First-principles data

We ran r2SCAN on Fe3Rh2Ga (space group Immm) and found that its bulk modulus is 198 GPa.
When LiBiO2(OH)2 (space group P1) is calculated with r2SCAN+D4, the volume is 10.4 Å³/atom.
When Ca3AsN (space group Cmcm) is calculated with r2SCAN, the shear modulus is 38 GPa and the Young's modulus is 94 GPa.
When Sc2Ti3C2N3 (space group I4/mmm) is calculated with r2SCAN, the density is 4.75 g/cm³, the energy above competing phases is 53 meV/atom, the cohesive energy is 6.79 eV/atom and the states at Fermi level is 0.17 per eV per atom.
We ran r2SCAN+rVV10 on CaHg2F6 (space group P-62m) and found that its volume is 12.3 Å³/atom.
When the (0001) surface of Re2Pt4N (space group P63/mmc) is calculated with r2SCAN, the surface energy is 1.48 J/m2.
When alpha-Ga4GeO8 (space group C2/m) is calculated with r2SCAN, the mean surface energy of the equilibrium shape is 1.20 J/m², the share of the equilibrium shape on its main form of face is 37 %, the flatness of the equilibrium shape is 1.33, the elongation of the equilibrium shape is 1.04, the sphericity of the equilibrium shape is 0.89 and the formation energy of a 5 nm particle is -1.914 eV per atom.
When nickel orthosilicate olivine is calculated with HSE06, the volume is 10.1 Å³/atom. When it is measured, the volume is 10.11 Å³/atom (diffraction).
When Sc3TiTa4C8 (space group R-3m) is calculated with r2SCAN, the shear modulus is 202 GPa and the Young's modulus is 481 GPa.
We ran r2SCAN on HfIrAs (space group P-62m) and found that its density is 15.00 g/cm³, its energy above competing phases is 196 meV/atom, its cohesive energy is 6.26 eV/atom and its states at Fermi level is 0.54 per eV per atom.
When calcium sulfide (space group P63/mmc) is calculated with r2SCAN, the density is 2.59 g/cm³, the energy above competing phases is 17 meV/atom and the cohesive energy is 4.96 eV/atom. As measured, CaS (Fm-3m) has a cohesive energy of 925 kJ/mol, or 4.79 eV per atom (heats of formation). As measured, CaS (oldhamite, Fm-3m) has a density of 2.58 g/cm³ (298 K).
When Ba6Ti4O13(O2) (space group P4/nmm) (temperature: 1000, phases: crystal) is calculated with r2SCAN+rVV10, the volume of the crystal at 1000 K, by ab initio dynamics is 14.55 Å³ per atom.
We ran r2SCAN on CuOsO4 (space group Cmmm) and found that its bulk modulus is 192 GPa.
We ran r2SCAN on BaPd (space group Cmcm) and found that its formation energy is -0.58 eV/atom.
When Co2Ni3Te (space group P63/m) is calculated with r2SCAN, the volume is 13.6 Å³/atom.
We ran r2SCAN+U on Fe31O48 (space group R3) and found that its volume is 10.2 Å³/atom.
When the (010) surface of Cs2GeCl4 (space group P21212) is calculated with r2SCAN+rVV10, the surface energy is 0.16 J/m2.
We ran PBEsol on CeNiCu (space group Pnma) and found that its magnetic moment is 0.00 μB/atom.
We ran LDA on Zr26N27 (space group Fm-3m) and found that its formation energy is -2.12 eV/atom.
We ran derived from HSE06, and from the study of a defect (r2SCAN, against HSE06's band edges, with one trapped carrier's self-interaction removed), and from the study of a defect (r2SCAN, against HSE06's band edges) on the point defect H(i) in zinc orthotitanate (space group Pnma) and found that its formation energy of H⁺ at hydrogen's donor level is 1.51 eV.
When the (001) surface of ordered K0.5Na0.5NbO3 (space group P4mm) is calculated with r2SCAN, the surface energy is 0.69 J/m2.
We ran r2SCAN on the (0001) surface of Zr6Pb4C3 (space group R-3m) and found that its adsorption energy of whole H2O in r2SCAN is -0.09 eV.
When KCuO2 (space group Cmcm) is calculated with r2SCAN+rVV10, the formation energy is -1.18 eV/atom.
We ran r2SCAN on La3V2N6 (space group I4/mmm) and found that its formation energy is -1.54 eV/atom.